Simulation summary

At the PBE+U level, tetragonal TiPbO3 (P4mm, no. 99) (under biaxial strain of -2.4% in the (001) plane) shows a volume per atom of 13.6 Å^3/atom. When unstrained TiPbO3 (P4mm) is measured, the volume is 12.67 Å³/atom (158 K, diffraction).